First-principles data

1. hexagonal Sn3Si3N8 (#174), point defect Bi_Si, 1 out of 6: r2SCAN lattice constant a 8.385 angstrom, unit cell dimension c 3.233 angstrom, mean dopant-site bond length (CN = 4) 2.158 angstrom, change in average atomic volume 6.127 %
2. CdO (Fm-3m), F substituting for O, 1 in 16: r2SCAN lattice constant a 4.745 angstrom, mean dopant-site bond length (CN = 6) 2.450 angstrom, change in average atomic volume 1.325 %
3. ZrSnSe4 (I-4), Sb substituting for Sn, 1 in 5: r2SCAN lattice constant a 6.019 angstrom, unit cell dimension c 10.97 angstrom, mean dopant-site bond length (CN = 4) 2.612 angstrom, change in average atomic volume 0.513 %
4. trigonal Sr6AgCu (#163), point defect Pt_Ag, 1 out of 4: r2SCAN lattice constant a 7.613 angstrom, unit cell dimension c 14.49 angstrom, mean dopant-site bond length (CN = 6) 3.007 angstrom, change in average atomic volume -1.263 %
5. rhombohedral BaGdO2 (#166): PBEsol lattice constant a 3.545 angstrom, unit cell dimension c 18.52 angstrom, theoretical density 8.071 g/cm³, mean nearest-neighbour distance 2.474 angstrom, shortest interatomic distance 2.368 angstrom
6. tetragonal Mg2PtSn (#123): r2SCAN lattice constant a 3.150 angstrom, unit cell dimension c 7.752 angstrom
7. rhombohedral Na2TaBiO6 (#146), point defect Ti_Bi, 1 out of 4: r2SCAN lattice constant a 5.540 angstrom, unit cell dimension c 13.73 angstrom, mean dopant-site bond length (CN = 6) 1.964 angstrom, change in average atomic volume -1.735 %
8. orthorhombic Hg8SeTe7 (#25): r2SCAN lattice constant a 4.623 angstrom, unit cell dimension b 9.253 angstrom, unit cell dimension c 13.02 angstrom
9. Sc4InGa3N8 (P3m1): r2SCAN lattice constant a 3.396 angstrom, unit cell dimension c 21.46 angstrom
10. L12 AuCu3 (Pm-3m): r2SCAN lattice constant a 3.733 angstrom; vs measured: a = 3.74 Å (diffraction)
11. Ti3Nb2VN6 (Pmm2), Sb substituting for Nb (site 1 of 2), 1 in 8: r2SCAN lattice constant a 3.039 angstrom, unit cell dimension b 4.298 angstrom, unit cell dimension c 9.097 angstrom, mean dopant-site bond length (CN = 6) 2.142 angstrom, change in average atomic volume 1.202 %
12. Cu2ZnSnS4 (I-42m), P substituting for Cu, 1 in 8: r2SCAN lattice constant a 5.415 angstrom, unit cell dimension c 11.09 angstrom, mean dopant-site bond length (CN = 4) 2.486 angstrom, change in average atomic volume 2.443 %
13. tetragonal Pd3Ni3GeSi5 (#99), point defect Fe_Ni (site 2 of 3), 1 out of 12: r2SCAN lattice constant a 3.263 angstrom, unit cell dimension c 14.70 angstrom, mean dopant-site bond length (CN = 10) 2.512 angstrom, change in average atomic volume -0.257 %
14. majindeite (Mg2Mo3O8), point defect Hf_Mg (6-fold site), 1 out of 4: r2SCAN (remark: doubtful: a label or description may not fit the structure that was computed) lattice constant a 5.774 angstrom, unit cell dimension c 10.44 angstrom, mean dopant-site bond length (CN = 6) 2.092 angstrom, change in average atomic volume 1.653 %
15. trigonal BaHfV2O8 (#164), point defect N_O (3-fold site), 4.17% N doping: PBEsol lattice constant a 5.616 angstrom, unit cell dimension c 7.233 angstrom, avg. dopant–NN distance 1.767 angstrom, change in average atomic volume 0.742 %
16. InGa2Al3Sb6 (Pm), Pb substituting for Ga (site 1 of 2), 1 in 8: r2SCAN lattice constant a 6.259 angstrom, unit cell dimension b 4.428 angstrom, unit cell dimension c 13.27 angstrom, mean dopant-site bond length (CN = 4) 2.942 angstrom, change in average atomic volume 1.742 %
17. monoclinic LaRh2PtB (#10), point defect Hf_La, 1 out of 6: r2SCAN lattice constant a 4.250 angstrom, unit cell dimension b 4.290 angstrom, unit cell dimension c 4.289 angstrom, mean dopant-site bond length (CN = 12) 2.889 angstrom, change in average atomic volume -1.486 %
18. cubic RbBaHgBi (#216): r2SCAN lattice constant a 8.550 angstrom
19. tetragonal Ti3IrRh2 (#123), point defect Nb_Ti (next to 8 Rh and 4 Ti), 1 out of 12: r2SCAN lattice constant a 2.939 angstrom, unit cell dimension c 10.32 angstrom, mean dopant-site bond length (CN = 12) 2.839 angstrom, change in average atomic volume 0.698 %
20. trigonal Fe5Sn (#164): PBEsol lattice constant a 4.087 angstrom, unit cell dimension c 5.149 angstrom
21. tetragonal Ti5In2Bi (#139), point defect Ag_In, 1 out of 8: r2SCAN lattice constant a 4.190 angstrom, unit cell dimension c 16.99 angstrom, mean dopant-site bond length (CN = 12) 2.966 angstrom, change in average atomic volume -0.620 %
22. full-Heusler FeCo2Ge: PBEsol lattice constant a 5.650 angstrom; vs measured: a = 5.738 Å (Heusler)
23. BeCu2Br4 (I-42m), S substituting for Br, 1 in 20: r2SCAN lattice constant a 5.666 angstrom, unit cell dimension c 10.32 angstrom, mean dopant-site bond length (CN = 3) 2.102 angstrom, change in average atomic volume -0.584 %
24. A15 Nb3Al, point defect Ru_Nb, 1 out of 24: r2SCAN lattice constant a 5.163 angstrom, mean dopant-site bond length (CN = 14) 2.976 angstrom, change in average atomic volume -1.147 %